DFT results

According to LDA, a C_O center (next to 1 Sn and 2 Ti) in tin titanium oxide (Sn2TiO4) [P4_2/mbc] (1/16 substitution) has a calculated largest eigenvalue gap in the neighborhood of the Fermi level of 0.206 eV and a calculated energy gap between occupied and unoccupied states of 0.000 eV. When Sn2TiO4 (P42/mbc) is measured, the optical gap is 1.5 eV (roughly, the onset of the photovoltage, at an unstated temperature, by surface photovoltage spectroscopy, on a powder).
At the LAK level, a neutral Si_Ge center in Sn2GeSi [I-42d] (32-atom supercell) shows a calculated largest eigenvalue gap in the neighborhood of the Fermi level of 0.787 eV and a calculated energy gap between occupied and unoccupied states of 0.787 eV.
At the HSE06 level, a neutral Zn vacancy (next to 1 Se and 3 Te) in HgZn3SeTe3 [Amm2] (32-atom cell) shows a calculated largest eigenvalue gap in the neighborhood of the Fermi level of 1.079 eV and a calculated energy gap between occupied and unoccupied states of 0.000 eV.
According to LDA, Na3MoO3F3 [R3] has a calculated largest eigenvalue gap in the neighborhood of the Fermi level of 3.961 eV and a calculated energy gap between occupied and unoccupied states of 3.961 eV.
At the HSE06 level, zinc bismuth oxide (ZnBi2O6) [P-31m] shows a calculated largest eigenvalue gap in the neighborhood of the Fermi level of 1.167 eV and a calculated energy gap between occupied and unoccupied states of 1.167 eV. In the lab, ZnBi2O6 (P42/mnm) shows an optical gap of 1.53 eV (diffuse reflectance).
According to RS-DDH, Si5Ge4Sn [Cm] has a calculated largest eigenvalue gap in the neighborhood of the Fermi level of 0.613 eV and a calculated energy gap between occupied and unoccupied states of 0.613 eV.
According to DD-RSH-CAM, a neutral V_O center (next to 5 Ca and 1 Zn) in calcium zinc oxide (Ca3ZnO4) [Cmmm] (32-atom supercell) has a calculated largest eigenvalue gap in the neighborhood of the Fermi level of 3.422 eV and a calculated energy gap between occupied and unoccupied states of 3.422 eV.
At the HISS level, a neutral K vacancy in Rb3KAg2P2 [Pm] (32-atom cell) shows a calculated largest eigenvalue gap in the neighborhood of the Fermi level of 1.626 eV, a net μ_spin per cell of 1 Bohr magnetons and a maximum site-projected spin moment of 0.227 Bohr magnetons.
According to r2SCAN+D3(BJ), a neutral V_N center in AgNO3 [R-3c] (30-atom supercell) has a calculated largest eigenvalue gap in the neighborhood of the Fermi level of 1.289 eV and a calculated energy gap between occupied and unoccupied states of 1.289 eV.
At the DD-RSH-CAM level, a Te_Se center in GaPSe4 [P-42c] (1/32 substitution) shows a calculated largest eigenvalue gap in the neighborhood of the Fermi level of 2.603 eV and a calculated energy gap between occupied and unoccupied states of 2.603 eV.
At the r2SCAN level, a neutral O_i center in zinc oxide (ZnO) [Pm-3n] (24-atom supercell) shows a calculated largest eigenvalue gap in the neighborhood of the Fermi level of 1.491 eV and a calculated energy gap between occupied and unoccupied states of 1.491 eV. When undoped ZnO (hexagonal, P63mc) is measured, the band gap is 3.3 eV.
At the OFR2 level, a Ge_Sb center (site 3 of 4) in indium gallium aluminum antimonide (In3GaAl2Sb6) [Pmm2] (1/24 substitution) shows a calculated largest eigenvalue gap in the neighborhood of the Fermi level of 0.321 eV and a calculated energy gap between occupied and unoccupied states of 0.000 eV.
At the HSE06 level, a Hg_Li center in ilmenite-type LiNbO3 (1/8 substitution) shows a calculated largest eigenvalue gap in the neighborhood of the Fermi level of 3.698 eV, a calculated energy gap between occupied and unoccupied states of 0.801 eV, a net μ_spin per cell of 1 Bohr magnetons and a maximum site-projected spin moment of 0.386 Bohr magnetons. As measured, undoped LiNbO3 (R3c) has a band gap of 4.0 eV (approximate value).
According to r2SCAN+rVV10, As substituting for Nb in fergusonite LaNbO4 [C2/c] (1 in 4) has a calculated largest eigenvalue gap in the neighborhood of the Fermi level of 4.676 eV and a calculated energy gap between occupied and unoccupied states of 4.676 eV. When LaNbO4 (C2/c) is measured, the optical gap is 4.35 eV (from a fit that allows for excitons, at an unstated temperature, by diffuse reflectance, on a powder).
At the DD-RSH-CAM level, a N_O center in rhombohedral YOCl (1/8 substitution) (remark: doubtful) shows a calculated largest eigenvalue gap in the neighborhood of the Fermi level of 4.482 eV.
At the HSE06 level, a neutral Co_Li center in sodium lithium cobalt hydride (Na2LiCoH6) [P-3m1] (60-atom supercell) shows a calculated largest eigenvalue gap in the neighborhood of the Fermi level of 2.229 eV, a calculated energy gap between occupied and unoccupied states of 2.229 eV, a net μ_spin per cell of 2 Bohr magnetons and a maximum site-projected spin moment of 1.745 Bohr magnetons.
At the r2SCAN+D3(BJ) level, a neutral V_I center (2-fold site) in AlBrI2 [Cm] (36-atom supercell) shows a calculated largest eigenvalue gap in the neighborhood of the Fermi level of 1.461 eV and a calculated energy gap between occupied and unoccupied states of 0.105 eV.
According to r2SCAN, a neutral Se_S center (next to 1 Mg and 3 Zn) in MgZn3S2Se2 [R3m] (32-atom supercell) has a calculated largest eigenvalue gap in the neighborhood of the Fermi level of 2.132 eV and a calculated energy gap between occupied and unoccupied states of 2.132 eV.
At the HSE06 level, a P_O center in MgH6Cu3O6Cl2 [P-3m1] (1/18 substitution) shows a calculated largest eigenvalue gap in the neighborhood of the Fermi level of 1.906 eV, a calculated energy gap between occupied and unoccupied states of 1.906 eV, a net μ_spin per cell of 8 Bohr magnetons and a maximum site-projected spin moment of 0.775 Bohr magnetons.
According to HSE06+D3(BJ), Ga4Al4TeSe7 [P3m1] has a calculated largest eigenvalue gap in the neighborhood of the Fermi level of 1.204 eV and a calculated energy gap between occupied and unoccupied states of 1.204 eV.
According to PBEsol, P substituting for O in AcOH [R-3m] (1 in 8) has a calculated largest eigenvalue gap in the neighborhood of the Fermi level of 1.218 eV and a calculated energy gap between occupied and unoccupied states of 0.000 eV.
According to LDA, a Cd_Al center (site 2 of 3) in indium gallium aluminum phosphide (InGaAl3P5) [P1] (1/12 substitution) has a calculated largest eigenvalue gap in the neighborhood of the Fermi level of 1.383 eV and a calculated energy gap between occupied and unoccupied states of 0.000 eV.
At the r2SCAN level, Mg8B31Ge [P1] shows a calculated largest eigenvalue gap in the neighborhood of the Fermi level of 0.338 eV and a calculated energy gap between occupied and unoccupied states of 0.000 eV.
At the PBEsol level, Cd2HgSeTe2 [C2] shows a calculated largest eigenvalue gap in the neighborhood of the Fermi level of 0.361 eV and a calculated energy gap between occupied and unoccupied states of 0.361 eV.
At the r2SCAN+D3(BJ)-ATM level, an In_Zn center (site 2 of 4) in Mg2Zn4S5Se [Cm] (1/12 substitution) (remark: doubtful: the moment doesn't fit the electron count, so bands are partly filled on this k-mesh) shows a calculated largest eigenvalue gap in the neighborhood of the Fermi level of 2.032 eV and a calculated energy gap between occupied and unoccupied states of 0.000 eV.
At the PBEsol level, Sr2Cu2ZnO2Se2 [I4/mmm] shows a calculated largest eigenvalue gap in the neighborhood of the Fermi level of 0.703 eV and a calculated energy gap between occupied and unoccupied states of 0.703 eV. In the lab, Sr2Cu2ZnO2Se2 (I4/mmm) shows a band gap of 2.16 eV (powder, diffuse reflectance).
At the r2SCAN level, a neutral S-on-Ni antisite (site 1 of 2) in LiNiSO4F [P-1] (32-atom cell) shows a calculated largest eigenvalue gap in the neighborhood of the Fermi level of 1.854 eV and a calculated energy gap between occupied and unoccupied states of 1.854 eV.
According to HSE06, scandium aluminum nitride (ScAlN2) [Pm] has a calculated largest eigenvalue gap in the neighborhood of the Fermi level of 4.452 eV and a calculated energy gap between occupied and unoccupied states of 4.452 eV.
According to DSH, Mg2C [Fm-3m] has a calculated largest eigenvalue gap in the neighborhood of the Fermi level of 1.569 eV and a calculated energy gap between occupied and unoccupied states of 1.569 eV.
At the HSE06 level, a Bi_Se center (site 2 of 3) in Rb2Sb2SSe3 [P1] (1/12 substitution) shows a calculated largest eigenvalue gap in the neighborhood of the Fermi level of 0.963 eV, a calculated energy gap between occupied and unoccupied states of 0.891 eV, a net μ_spin per cell of 1 Bohr magnetons and a maximum site-projected spin moment of 0.363 Bohr magnetons.
According to r2SCAN+rVV10, an Al_Sn center in lead tin telluride (PbSnTe2) [Amm2] (1/6 substitution) has a calculated largest eigenvalue gap in the neighborhood of the Fermi level of 0.390 eV and a calculated energy gap between occupied and unoccupied states of 0.000 eV.
At the HSE06 level, rubidium niobium chloride (RbNbCl6) [R-3m] shows a calculated largest eigenvalue gap in the neighborhood of the Fermi level of 3.264 eV and a calculated energy gap between occupied and unoccupied states of 3.264 eV.